Computed values

We ran revTPSS on MoReS4 in R3m (at 6 GPa) and found that its density of states within about 0.2 eV of the Fermi level is 0.635 states/eV per atom.
We ran MACE-MPA-0 (machine-learned potential) on AgPd2Sn in F-43m and found that its formation energy is -0.26 eV/atom.
When TiGeN2O in Cm is calculated with DFT-r2SCAN, the lattice constant a is 5.441 Å, the lattice constant b is 9.919 Å, the lattice constant c is 5.325 Å, the density is 3.848 g/cm³, the mean distance to the nearest neighbour is 1.802 Å and the β of the conventional cell is 98.82 °.
When YbMn2Sb2 in P-3m1 (-1% biaxial strain in the (0001) plane) is calculated with WC, the magnetic moment is 0.00 μB/atom.
When Na2Li2OSe in R3m is calculated with DFT-PBEsol, the lattice constant a is 4.228 Å, the lattice constant c is 19.23 Å, the density is 2.592 g/cm³, the mean distance to the nearest neighbour is 2.298 Å, the shortest distance from Se to its first shell of neighbours is 2.650 Å and the longest distance from Se to its first shell of neighbours is 2.717 Å.
When hexagonal diamond Si in P63/mmc (+1.6% uniaxial strain along [0001]) is calculated with DFT (LDA), the volume is 19.9 Å³/atom. As measured, unstrained Si (Fd-3m) has a volume of 20.02 Å³/atom (298 K, diffraction).
When cubic perovskite LaAlO3 is calculated with DFT-r2SCAN (remark: without LO-TO splitting), the highest zone-center phonon is 664 cm-1.
We ran PET-OMat-S (machine-learned potential) on rock-salt CaS in Fm-3m (+2.4% biaxial strain in the (111) plane, other dimensions held) and found that its energy relative to the unstrained cell is 10.42 meV/atom and its mean in-plane stress, positive in tension is 2.877 GPa.
We ran DFT-PBEsol on Fe2Co3Pd3 in P4mm (on the lattice of Fe2Co3Ni3) and found that its magnetic moment is 1.37 μB/atom.
We ran DFT-PBE on Al2MnCu in P4/mmm and found that its formation energy is -0.25 eV/atom.
When Al2GaP2As in P3m1 is calculated with DFT-PBE, the hole mass (harmonic mean over directions) is 0.211 m_e.
When HfZrSi2O8 in Pmmm (on the lattice of HfZrGe2O8) is calculated with DFT-PBE (remark: without LO-TO splitting), the highest zone-center phonon is 834 cm-1. When unstrained HfZrSi2O8 (alloy, I41/amd) is measured, the highest zone-centre phonon is 1014 cm⁻¹ (Raman spectroscopy).
We ran vdW-DF on Sr2LaRuO6 in R-3 (+3% biaxial strain in the (11-20) plane) (remark: doubtful) and found that its electron effective mass is 0.82 m_e.
We ran DFT-PBEsol on In2FeF4 in I4/mmm and found that its density of states within about 0.2 eV of the Fermi level is 0.737 states/eV per atom, its spin polarisation near the Fermi level is -97.09 % and its largest spin moment on one atom is 3.380 μB.
We ran PET-OMat-S (machine-learned potential) on Sc2CH2 in I-4m2 and found that its volume is 17.4 Å³/atom.
We ran PW91 on NiFe in R-3m and found that its density of states within about 0.2 eV of the Fermi level is 0.896 states/eV per atom, its mean Fermi velocity is 3.542 10⁵ m/s, its spin polarisation near the Fermi level is -47.35 % and its largest spin moment on one atom is 2.459 μB. Experiment gives NiFe (alloy, Fm-3m) an ordered moment of 2.6 μB (for Fe, neutron diffuse scattering).
When AuCr2GaO4 in C2/m (-1% biaxial strain in the (001) plane) is calculated with DFT-PBEsol (remark: not the ground state), the magnetic moment is 0.72 μB/atom.
We ran PET-OMat-S (machine-learned potential) on HfTa4NbC6 in P3m1 (+2.4% uniaxial strain along [11-20], other dimensions held) and found that its energy relative to the unstrained cell is 10.15 meV/atom and its uniaxial stress, positive in tension is 11.59 GPa.
When HfV2IrO8 in C2/m is calculated with PET-OMat-S (machine-learned potential), the lowest optical phonon at the zone centre (negative if imaginary) is 71.07 cm⁻¹.
We ran PET-OMat-S (machine-learned potential) on IrCuAl in F-43m (remark: without LO-TO splitting) and found that its highest zone-center phonon is 270 cm-1.
When GeZrO3 in Pm-3m is calculated with SevenNet-l3i5 (machine-learned potential), the formation energy is -1.93 eV/atom.
When Zn3SSeTe in P3m1 is calculated with RPBE, the volume is 25.2 Å³/atom.
We ran BLYP on PbZnSSe in R3m and found that its lowest optical phonon at the zone centre (negative if imaginary) is 37.41 cm⁻¹.
When Sc7InN8 in C2/m (+1.5% uniaxial strain along [010]) is calculated with DFT-PBE, the lattice constant a is 10.13 Å, the lattice constant b is 4.607 Å, the lattice constant c is 9.055 Å, the density is 4.755 g/cm³, the mean distance to the nearest neighbour is 2.231 Å and the shortest distance from Sc to its first shell of neighbours is 2.192 Å.